Computed values

Hg₃Cd₄Te₆I₂ [Cm]
functional: r2SCAN+rVV10
mean atomic volume: 35.5 A^3/atom

titanium(III) oxide [Immm]
functional: HSE06 hybrid DFT
mean atomic volume: 11.1 A^3/atom
observed: Ti2O3 (R-3c): volume 10.53 Å³/atom (diffraction)